At the r2SCAN meta-GGA level, Ca2NiP (space group Amm2, no. 38) shows a calculated E_gap of 0.0 eV. At the HSE06 hybrid DFT level, AlB2-type B2Cr (space group P6/mmm, no. 191) (+2.25% biaxial strain in the (11-20) plane, other dimensions held) shows a calculated E_gap of 0.0 eV. Measurements on unstrained B2Cr (P6/mmm) find a band gap of 0 eV (a metal, no gap). According to HISS, CdGeO5Zr (space group C2/c, no. 15) has a calculated E_gap of 5.4 eV. According to HSE06+D3(BJ), δ-GaSe (space group P63mc) (+2% uniaxial strain along [1-100]) has a calculated E_gap of 1.7 eV. In experiments on GaSe (P63mc), the band gap is 2.3 eV (film, 3 layers, 77 K, scanning tunnelling spectroscopy). At the GW (G₀W₀@HSE06) level, orthorhombic Sb2Se3 (space group Pnma) (-3% biaxial strain in the (010) plane, other dimensions held) shows a calculated E_gap of 1.3 eV. In the lab, unstrained Sb2Se3 (Pnma) shows a band gap of 1.15 eV. According to TPSSh, ordered Mg0.4Zn0.6Se0.8Te0.2 (space group Imm2, no. 44) (at 6 GPa) has a calculated E_gap of 2.4 eV. At the DFT (PBEsol) level, In4Al3Sb7 (space group R3m) shows a calculated E_gap of 0.2 eV. According to DFT (PBEsol), AgAlLaY (space group P4mm, no. 99) has a calculated E_gap of 0.0 eV. According to HSE06 hybrid DFT, CdMg2Se4Te2Zn3 (space group P1, no. 1) has a calculated E_gap of 2.4 eV. According to HISS+SOC, As2BiCsZn4 (space group P4/mmm, no. 123) (at 2 GPa) has a calculated E_gap of 0.0 eV. At the v2-sregTM level, MnPt8 (space group I4/mmm, no. 139) shows a calculated E_gap of 0.0 eV. According to HSE06 hybrid DFT, Au2Nb3 (space group I4/mmm, no. 139) (+3% uniaxial strain along [100], other dimensions held) has a calculated E_gap of 0.0 eV. At the TASK level, OsSi4P4 (space group P1) (+3% uniaxial strain along [010]) shows a calculated E_gap of 2.0 eV. At the r2SCAN meta-GGA level, Ru6TiW (space group P-6m2, no. 187) shows a calculated E_gap of 0.0 eV. According to DFT-LDA, S2Si (space group P3221, no. 154) (at 3 GPa) has a calculated E_gap of 1.8 eV. According to DFT (PBEsol), F6YZr (space group Fm-3m, no. 225) (+0.5% uniaxial strain along [110]) has a calculated E_gap of 0.0 eV.